Simulation summary

Zn6Te5O [P31m] by r²SCAN -> formation energy -0.65 eV/atom
4H-copper [P63/mmc] by EAM (force field) -> volume 11.9 Å3/atom; vs expt.: Cu (Fm-3m): volume 11.81 Å³/atom (diffraction)